Computed values

Crystal & Space group & Case & experiment & Functional & V/N [Å³/atom] \\
\hline
BaSrZr2O6 & Cmmm & - & - & rigid-ion Morse (force field) & 14.6 \\
PtNiCo2 & C2/m & - & - & PET-OMat-S (machine-learned potential) & 12.2 \\
Ge5C3 & Cm & - & - & PBEsol & 14.4 \\
CdZnSeS & Pmm2 & -1% biaxial strain in the (001) plane & - & PBE+D4 & 23.7 \\
InGaO3 & R3c & -0.8% biaxial strain in the (0001) plane & unstrained InGaO3 (P63/mmc): volume = 11.42 Å³/atom (diffraction) & r2SCAN & 10.9 \\
AgCuPdSn & Pm & -1.2% biaxial strain in the (100) plane & - & PBEsol & 15.8 \\
TaNbCo4 & F-43m & - & - & MACE-MPA-0 (machine-learned potential) & 12.8 \\
Hg2SeTe & P3m1 & - & - & PBE & 33.9 \\